[r2SCAN+rVV10] trigonal GaGeSb [P-3m1]: elastic shear modulus = 36 GPa, Young modulus = 90 GPa
[DFT (r2SCAN)] tetragonal Ir3Si [I4/mcm]: calculated E_g = 0.0 eV
[DFT (r2SCAN)] tetragonal InAuCuTi [I-4m2], (112) facet (remark: on (112), nearest to Ti): ΔE‡_diss(H2*, r²SCAN) = 0.34 eV, energy of the H2 dissociation transition state with the r2SCAN functional = -0.08 eV
[r2SCAN+rVV10] triclinic Th7GdLaPb7Cl48 [P1]: E_f = -2.2 eV atom⁻¹
[r2SCAN+rVV10] tetragonal Be6Mg2PoTe7 [P-4m2]: elastic shear modulus = 25 GPa, Young modulus = 65 GPa
[hybrid DFT (HSE06)] orthorhombic TiCu2BaS4 [Ama2]: calculated E_g = 2.4 eV
[DFT-PBEsol] trigonal Zr3HfLiNaN6 [P3112]: donor Bohr radius = 214.9 angstrom, total (electronic + ionic) dielectric constant ε_0 for screening of a point charge = 176.9
[DFT-PBEsol] monoclinic Ti4BiY3O14 [C2/c]: bulk elastic modulus = 191 GPa
[DFT (r2SCAN)] monoclinic Ga2BeSiN4 [Pc]: elastic shear modulus = 145 GPa, Young modulus = 355 GPa
[r2SCAN+rVV10] tetragonal Ir2CsSi2 [I4/mmm]: V/N = 24 Å³ per atom
[a hybrid's calculation of manganese's light (HSE06 ΔSCF on r2SCAN+U's structure, scaled to measurement)] Ca2MgScAlSiS8 [P21/m], ion: Mn2+, site: Ca: Mn²⁺ emission energy = 2.03 eV
[DFT (r2SCAN)] orthorhombic Au2Cu6Pt4Y [Immm], (100) facet: work function = 4.6 eV